Calculations on LaNi (Cmcm, no. 63) with PBE yield an atomic volume of 23 A^3/atom.

As measured, NaMnF3 (Pnma) has a volume of 12.76 Å³/atom (diffraction). With PBE+D3, we obtain for perovskite NaMnF3 an atomic volume of 13 A^3/atom.

Calculations on mixed-valence perovskite CsAuBr3 with B3LYP yield an atomic volume of 41 A^3/atom.

Calculations on cubic perovskite CsCaCl3 (Pm-3m, no. 221) with LAK yield an atomic volume of 31 A^3/atom.

With vdW-DF3-opt2, we obtain for RbFeMo2O8 (P-3m1, no. 164) an atomic volume of 17 A^3/atom.

In experiments on YAsO4 (I41/amd), the volume is 12.40 Å³/atom (diffraction). Calculations on chernovite (YAsO4) with r²SCAN0 yield an atomic volume of 13 A^3/atom.

In experiments on BaTiO3 (P4mm), the volume is 12.85 Å³/atom (diffraction). Calculations on tetragonal BaTiO3 (P4mm) with r²SCANh yield an atomic volume of 13 A^3/atom.

Experimentally, CuAl2 (I4/mcm) has a volume of 14.96 Å³/atom (diffraction). Calculations on theta-CuAl2 (I4/mcm, no. 140) with r²SCANh yield an atomic volume of 14 A^3/atom.

Calculations on FeGe(OH)6 (P1) with vdW-DF3-opt2 yield an atomic volume of 8 A^3/atom.

Experiment gives OsSb2 (Pnnm) a volume of 21.26 Å³/atom (diffraction). With BEEF-vdW, we obtain for marcasite-type OsSb2 an atomic volume of 22 A^3/atom.

In the lab, NaBiO3 (R-3) shows a volume of 14.30 Å³/atom (diffraction). Calculations on ilmenite-type NaBiO3 with BLYP yield an atomic volume of 16 A^3/atom.

Experimentally, TiAg (P4/mmm) has a volume of 17.17 Å³/atom (diffraction). With HSE06, we obtain for B11 TiAg (P4/nmm, no. 129) an atomic volume of 17 A^3/atom.